Ga6AuLa in P4/mmm, biaxial ε∥ = -1%, (100) plane; r2SCAN-L; volume: 19.7 Å³ per atom
VNb6 in C2/m; r2SCAN+rVV10; volume: 17.2 Å³ per atom
Ba2PbSrO4 in Cmmm; DFT (LDA); volume: 18.4 Å³ per atom
RuIrW2 in P4/mmm; r2SCAN+SOC; volume: 14.8 Å³ per atom
L12 Pt3Cr; MACE-MPA-0 (machine-learned potential); volume: 15.1 Å³ per atom [expt.: volume = 14.52 Å³/atom (diffraction)]
V2TiC2 in R-3m; hybrid DFT (HSE06); volume: 10.3 Å³ per atom
SnGe3SSe3 in R3m; MS0; volume: 23.0 Å³ per atom
W2GaP in P4mm; r2SCAN+rVV10; volume: 14.4 Å³ per atom
Sn4CuAg in P4/mmm; DFT-PBEsol; volume: 23.3 Å³ per atom
SnLiKS2 in C2/m, 4 GPa; optB88-vdW; volume: 22.9 Å³ per atom
ZnSbS3 in C2/m; rVV10; volume: 24.3 Å³ per atom
GaHgBr4 in P-1; optB88-vdW; volume: 31.8 Å³ per atom
RuTa2Ti in F-43m, 9 GPa; DFT-PBEsol; volume: 15.2 Å³ per atom
AuPdRhZr in Pmmm, -0.8% strain applied along the [010] axis; r2SCAN+SOC; volume: 16.2 Å³ per atom
Ga2In2P2SbAs in P2; PET-OMAD-S (machine-learned potential); volume: 25.4 Å³ per atom
CsYIn2I2Br4 in P1; DFT-PBEsol; volume: 38.2 Å³ per atom
AuTlI2Br2 in C2/c; rVV10; volume: 36.3 Å³ per atom
Si2SO3 in C2; GAM; volume: 16.8 Å³ per atom
Al3CuFe2 in P4/mmm; DFT-PBEsol; volume: 11.9 Å³ per atom
BiCu2CsCl6 in R-3, 0.5 GPa; DFT-PBEsol; volume: 31.4 Å³ per atom
AgAuZr6 in Pm-3; r2SCAN+SOC; volume: 21.1 Å³ per atom
AgLaOS in Cmme; DFT (r2SCAN); volume: 19.7 Å³ per atom [expt.: AgLaOS (P4/nmm): volume = 18.53 Å³/atom (diffraction)]
GaAgSc in P-6m2, +0.75% strain applied along the [1-100] axis; HISS; volume: 18.6 Å³ per atom
Al3BSbAs3 in Amm2; SevenNet-0 (machine-learned potential); volume: 22.1 Å³ per atom